First-principles data

| Crystal | Symmetry | Case | Functional | Calculated band gap [eV] | experiment |
|---|---|---|---|---|---|
| LiBS2 | I-42d | - | DSH | 3.88 | - |
| NaLiTiCrSe4 | P2 | 2 + 2 superlattice | LDA | 0.00 | - |
| zinc-blende ZnSe | - | - | PBEsol+D3(BJ) | 1.38 | band gap 2.6 eV (300 K) |
| Sc₃TiNiPt | Pmma, #51 | 2/2 superlattice | r2SCAN | 0.00 | - |
| CsCdBr3 | P63/mmc | - | PBEsol | 2.83 | optical gap 4.1 eV (experimental value quoted from earlier work) |
| NaLiCa₂Cl₆ | R3, #146 | 2/2 superlattice | HSE06 | 6.99 | - |
| FePdNi₄ | P3̄m1, #164 | 1/1 superlattice | AM05 | 0.00 | - |
| HfZrIn₆ | I4mm, #107 | 1/1 superlattice | r2SCAN | 0.00 | - |
| ZrSnSe4 | I-4 | - | PBEsol | 0.83 | - |
| InVO₄ (indium orthovanadate) | I4₁/a, #88 | - | HSE06 | 3.12 | - |
| ScTiGe | P4/nmm | - | r2SCAN | 0.00 | - |
| Mg₃ZnSe₂S₂ | Pm, #6 | 2/2 superlattice | vdW-DF2 | 1.93 | - |
| In₂AsP | P4/nmm, #129 | 2/2 superlattice | HSE06 | 0.00 | - |
| BaCaSeTe | P21/m | - | sX-LDA | 1.90 | - |
| CuAl2-type Ta₂Ni | - | - | PBEsol+DMFT | 0.00 | band gap 0 eV (C16, a metal, no gap) |
| MgAsP | I2₁2₁2₁, #24 | 1/1 superlattice | GLLB-SC | 1.99 | - |